Ti3Nb2WN6 (Cmmm) was studied in DFT-PBE (remark: doubtful: it includes the strain energy of another functional's geometry), where its ΔEf equals -1.17 eV atom⁻¹. KLaHf2O6 (Pmm2) was studied in DFT-PBE, where its theoretical density equals 7.425 g/cc, its average nearest-neighbour interatomic distance equals 2.191 Å, its lattice parameter along the a axis equals 4.111 Å, its b lattice parameter equals 8.297 Å, its cell length c equals 4.138 Å and its ⟨dNN⟩ (La site, 4-fold coordination) equals 2.590 Å. Within DFT (r2SCAN), VSi (Pnma) is found to have an atomic volume of 13.0 A^3/atom. Within DFT-PBEsol, CrZrCN (P4/mmm) (remark: not the ground state) is found to have an atomic volume of 10.8 A^3/atom. cubic perovskite CsCdF3 (Pm-3m) (biaxially strained by +2% in the (001) plane) was studied in DFT-PBEsol, where its lowest ω_opt(Γ) (< 0 if imaginary) equals 71.94 cm^-1. Ga3AlP3Sb (Pmm2) (constrained to the Ga3AlAs3Sb lattice) was studied in rSCAN, where its hole conductivity effective mass (directional harmonic mean) equals 0.174 mₑ. Within Tersoff (force field), ST12 Ge (uniaxial strain ε = -0.75% along [110]) is found to have an atomic volume of 21.7 A^3/atom. In the lab, unstrained Ge (P43212) shows a volume of 20.45 Å³/atom (diffraction). Within PET-OMat-S (machine-learned potential), zinc-blende ZnS (F-43m) (biaxially strained by +3% in the (001) plane) is found to have a strain energy per atom of 9.731 meV/atom and a mean in-plane stress σ∥ (positive = tensile) of 2.473 GPa. ordered Ta0.5Nb0.5C (P4/mmm) (constrained to the TaNbN2 lattice) was studied in DFT-PBEsol, where its average DOS within approximately ±0.2 eV of the Fermi level equals 0.315 states/eV per atom. Zr3Si3N8 (R3) (biaxially strained by -2.4% in the (0001) plane) was studied in DFT-PBEsol, where its strain energy per atom equals 14.87 meV/atom and its mean in-plane stress σ∥ (positive = tensile) equals -8.894 GPa. SnGe3Si2N8 (Imm2) (+2% biaxial strain in the (001) plane) was studied in PET-OMat-S (machine-learned potential), where its strain energy per atom equals 8.983 meV/atom and its mean in-plane stress σ∥ (positive = tensile) equals 6.793 GPa. Na2MnF6 (Fm-3m) was studied in LDA+U, where its max. atomic spin moment ms equals 2.893 μB. Within DFT (LDA), GeC (R-3m) is found to have an atomic volume of 12.0 A^3/atom. MnS2 (Pnnm) was studied in DFT (r2SCAN) (remark: not the ground state), where its max. atomic spin moment ms equals 1.123 μB. Experimentally, MnS2 (Pa-3) has an ordered moment of 5 μB (for Mn, 4.2 K). Ga12P6BiSb4As (Cm) was studied in MACE-MPA-0 (machine-learned potential) (remark: without LO-TO splitting), where its maximum zone-center phonon frequency (no LO-TO splitting) equals 336 cm^-1. MoVSe4 (P-6m2) (constrained to the MoVS4 lattice) was studied in rev-vdW-DF2, where its magnetic moment per atom equals 0.06 μ_B/atom. Within MACE-MPA-0 (machine-learned potential), ordered In0.2Ga0.8Sb (R3m) is found to have an atomic volume of 31.1 A^3/atom. ScRh6C2Se2 (Pm) was studied in LAK, where its average DOS within approximately ±0.4 eV of the Fermi level equals 0.527 states/eV per atom. Pb3S2Se (P-3m1) was studied in B3LYP, where its calculated minimum direct energy gap equals 1.535 eV. Within DFT-PBEsol, MgZnSnO4 (Imma) (remark: doubtful) is found to have a hole conductivity effective mass (directional harmonic mean) of 1.570 mₑ. HfNb2Si6 (C222) was studied in DFT-PBEsol, where its average DOS within approximately ±0.2 eV of the Fermi level equals 0.230 states/eV per atom. Within optB88-vdW, Ba3RhTaO7 (I4mm) is found to have a calculated energy band gap of 0.00 eV. Cd3SnS4 (Pm-3m) was studied in DFT (r2SCAN), where its ΔEf equals -0.62 eV atom⁻¹. Within PBE+U, Na2PtCrF7 (Cc) is found to have a magnetic moment per atom of 0.46 μ_B/atom.